HSE run on (010) monoclinic Cu2GeO3 surface (Cc, monoclinic), 5.3 Å film finished: calculated min. direct gap = 2.403 eV
HISS run on tetragonal Na5HCl4 (I4/mmm, tetragonal) finished: calculated min. direct gap = 6.014 eV, hole effective mass m_h* harmonically averaged over directions = 2.798 m_0
HISS run on CaSn2Te3, (001) film, about 13 Å thick ({110} on the underlying cubic axes) finished: calculated min. direct gap = 0.750 eV
r2SCAN+D3(BJ) run on trigonal CaGeSeO6 (P312, trigonal) finished: calculated min. direct gap = 3.870 eV
GGA-PBEsol run on (110) tetragonal Cs3Au2Br surface (P4/mmm, tetragonal), 8.9 Å film finished: calculated min. direct gap = 2.101 eV
HSE run on (311) fluorite-type radium fluoride surface, 9.5 Å film finished: calculated min. direct gap = 6.264 eV
PBEsol+D3(BJ) run on (110) orthorhombic LaSO surface (Cmce, orthorhombic), 10.7 Å film finished: calculated min. direct gap = 1.978 eV
HSEsol run on GeI2 (P63mc), sheet, 2 layers finished: calculated min. direct gap = 2.862 eV, hole effective mass m_h* harmonically averaged over directions = 0.980 m_0 [measured: bulk GeI2 (P-3m1): band gap 2.59 eV (optical measurement)]
HSE run on KNaZnSe2, (001) film, about 8 Å thick (on the ordered crystal's own axes), with S for the outermost Se finished: calculated min. direct gap = 3.074 eV
GGA-PBEsol run on trigonal LaPbSbO6 (P312, trigonal) finished: calculated min. direct gap = 2.318 eV
r2SCAN+rVV10 run on CdSnZn2Te4 (I-4), (100) surface, 16.3 Å film finished: calculated min. direct gap = 0.984 eV
GW (G0W0@r2SCAN) run on Ga3NP2 (Imm2) finished: calculated min. direct gap = 1.299 eV
HISS run on LiLa2NbO6 (P21/c), (010) surface, 11.5 Å film finished: calculated min. direct gap = 5.524 eV
HISS run on (100) tetragonal MgHg2Zn2Se5 surface (I-4m2, tetragonal), 4.2 Å film finished: calculated min. direct gap = 2.835 eV
HISS run on orthorhombic KTlCdSnTe4 (I222, orthorhombic) finished: calculated min. direct gap = 2.155 eV, hole effective mass m_h* harmonically averaged over directions = 0.671 m_0
HSE run on Cu2O3 (Fdd2), (010) surface, 11.9 Å film finished: calculated min. direct gap = 1.572 eV